Calculated properties

- Mg2ZnAl2 (space group P2/m): r²SCAN volume 18 Å³ per atom
- ScIr3B2 (space group P6/mmm): PET-OMat-S (machine-learned potential) volume 13 Å³ per atom
- YGaSiGe (space group P4/mmm), 1:1 superlattice: GGA-PBEsol volume 18 Å³ per atom
- MgIrZn (space group Amm2): GGA-PBEsol volume 15 Å³ per atom
- Fe2In (space group P-3m1): GGA-PBEsol volume 14 Å³ per atom
- Ni6CuAu (space group P2/c), 2:2 superlattice: EAM (force field) volume 12 Å³ per atom
- HfZrIr3Ni3 (space group Pmmm), 2:2 superlattice: GGA-PBEsol volume 14 Å³ per atom
- Ti4CdAu (space group P4/mmm), 1:1 superlattice: r²SCAN volume 18 Å³ per atom
- TiPt2Se3S3 (space group R3), 1:1 superlattice: HSE06+D3 volume 21 Å³ per atom
- LaYN2 (space group P4/nmm), 2 + 2 superlattice: PET-OMat-S (machine-learned potential) volume 17 Å³ per atom
- SnPbTe2 (space group P4/nmm), 4:4 superlattice: SevenNet-0 (machine-learned potential) volume 34 Å³ per atom
- AuAl (space group P2_1/m): HSE06 volume 17 Å³ per atom
- Ti2MoRu4Ag (space group P4/mmm): GGA-PBEsol volume 15 Å³ per atom
- TiCo2AsP (space group P-3m1), 2:2 superlattice: GGA-PBEsol volume 13 Å³ per atom
- Cs2Tl2NiPdSe4 (space group Pmn2_1), 2:2 superlattice: HSE06 volume 31 Å³ per atom
- AgAuIn4 (space group P-6m2), 3:3 superlattice: HSE06 volume 23 Å³ per atom
- Mg2CoCd3 (space group R-3m): GGA-PBEsol volume 19 Å³ per atom
- KNaTe (space group P4/nmm): r²SCAN volume 35 Å³ per atom [measured: KNaTe (Pnma): volume 33.78 Å³/atom (diffraction)]
- Sc3BiSe2 (space group Immm): GGA-PBEsol volume 22 Å³ per atom
- TiNiIn (space group P63/mmc): r²SCAN volume 16 Å³ per atom
- InSeS (space group C2/m): r²SCAN volume 24 Å³ per atom
- SnPbO2 (space group Pm), 3:3 superlattice: rev-vdW-DF2 volume 19 Å³ per atom
- Sr2Ag4ZnGe3 (space group P-4m2): GGA-PBEsol volume 21 Å³ per atom
- LiPd2 (space group Fd-3m): r²SCAN volume 17 Å³ per atom